Calculations on CdP2 (No. 164) with LDA (remark: doubtful: it relaxed to a cell whose proportions differ from the given one's by over 8%) yield an average volume per atom of 19.6 A^3/atom. In the lab, CdP2 (Pna21) shows a volume of 23.07 Å³/atom (diffraction).
With LDA, we obtain for hexagonal-diamond Ge (No. 194) (+1% uniaxial strain along [1-100]) an average volume per atom of 22.9 A^3/atom. Experimentally, unstrained Ge (Fd-3m) has a volume of 22.64 Å³/atom (298 K, diffraction).
With PET-OMAD-S+D3(BJ) (machine-learned potential), we obtain for γ-H4NBr (+1.5% uniaxial strain along [100]) an average volume per atom of 10.3 A^3/atom. As measured, unstrained H4NBr (P4/nmm) has a volume of 11.70 Å³/atom (diffraction).
Calculations on Sn4SSe3 (No. 166) with r²SCAN yield an average volume per atom of 26.6 A^3/atom.
With SevenNet-l3i5 (machine-learned potential), we obtain for Ti4V2C3 (P31m) an average volume per atom of 12.4 A^3/atom.
With r²SCAN, we obtain for In2GeSTe2 (No. 42) an average volume per atom of 26.8 A^3/atom.
Calculations on Mg2ScGe (No. 123) with rVV10 yield an average volume per atom of 19.7 A^3/atom.
With LDA, we obtain for Zr2TiS3H3Cl3 (No. 8) an average volume per atom of 15.1 A^3/atom.